First-principles data

orthorhombic NiTiSi [Pnma], +1.5% strain applied along the [010] axis by DFT (PBE) → volume 13 Å³/atom [experiment: unstrained NiTiSi (Pnma): volume 13.19 Å³/atom (diffraction)]
LuYAl2O6 [P-3m1] by DFT (r2SCAN) → volume 11 Å³/atom
cubic STO, +1.6% strain applied along the [111] axis by DFT (PBEsol) → volume 12 Å³/atom [experiment: unstrained SrTiO3 (Pm-3m): volume 11.85 Å³/atom (diffraction)]
Li2ClF [P4/mmm] by PET-OMAD-S (machine-learned potential) → volume 13 Å³/atom
zinc-blende chromium antimonide [F-43m] by DFT (PBE) → volume 29 Å³/atom [experiment: CrSb (P63/mmc): volume 19.88 Å³/atom (diffraction)]
MgZnSc4Se8 [F-43m] by MACE-MPA-0 (machine-learned potential) → volume 25 Å³/atom
Sn3In3ZrBa [P4mm] by DFT (PBE) → volume 27 Å³/atom
ErNi4P2 [P42/mnm] by DFT (PBE) → volume 13 Å³/atom
Ni4RhCoMg2C2 [I4/mmm] by DFT (PBEsol) → volume 11 Å³/atom
Sr6SiGeO2 [Pmma], ordered, space group Pmma, 67% unlike pairs by MACE-MPA-0 (machine-learned potential) → volume 26 Å³/atom
L12 Pb3La [Pm-3m], (001) biaxial strain, ε = -1% by PET-OMAD-S (machine-learned potential) → volume 29 Å³/atom [experiment: unstrained Pb3La (Pm-3m): volume 29.52 Å³/atom (diffraction)]
AlInN2 [R3m], -1.6% strain applied along the [0001] axis by DFT (PBE) → volume 13 Å³/atom
GeHf5N8 [I-4], (001) biaxial strain, ε = +1% by DFT (PBE) → volume 14 Å³/atom
Ga4Te2SeS [P3m1] by PBE+D3(BJ) → volume 26 Å³/atom
Ge2As2Te5 [P-3m1], +2% strain applied along the [11-20] axis by rev-vdW-DF2 → volume 28 Å³/atom
NbTi [Pm-3m] by DFT (PBE) → volume 17 Å³/atom
rock-salt rubidium iodide, at 1 gigapascals by DFT (PBE) → volume 48 Å³/atom [experiment: RbI (Fm-3m) at ambient pressure: volume 49.47 Å³/atom (diffraction)]
calcite-type scandium borate [R-3c], (0001) biaxial strain, ε = +3.6% by MACE-MPA-0 (machine-learned potential) → volume 11 Å³/atom [experiment: unstrained ScBO3 (R-3c): volume 9.93 Å³/atom (diffraction)]
AlGa3As4 [Cm] by PET-OMAD-S (machine-learned potential) → volume 23 Å³/atom
TaLi2PO6 [P4/m] by DFT (PBE) → volume 10 Å³/atom
CoZrGe2Si2 [C2] by DFT (PBEsol) → volume 15 Å³/atom
ZrPbO2Se [P4/mmm], at 10 gigapascals by MACE-MPA-0 (machine-learned potential) → volume 18 Å³/atom
Ga8As7P [P3m1] by DFT (PBEsol) → volume 22 Å³/atom
Ni5Pt3CoFe3 [Pmm2], (001) biaxial strain, ε = -1.5% by EAM (force field) → volume 12 Å³/atom